{"formula": "tetragonal VTiN", "sg": "P4/nmm, tetragonal", "xc": "optB86b-vdW", "volume per atom [Å^3/atom]": 11.0}
{"formula": "InGa4As5", "sg": "R3m", "xc": "DFT (PBEsol)", "volume per atom [Å^3/atom]": 23.7}
{"formula": "orthorhombic Zr₃Al", "sg": "Pmm2, orthorhombic", "xc": "DFT (PBEsol)", "volume per atom [Å^3/atom]": 20.7, "lab value": "Zr3Al (Pm-3m): volume 21.18 Å³/atom (diffraction)"}
{"formula": "rhombohedral Zn₆CdSe₇", "sg": "R3m, rhombohedral", "xc": "PET-OMAD-S (machine-learned potential)", "volume per atom [Å^3/atom]": 23.1}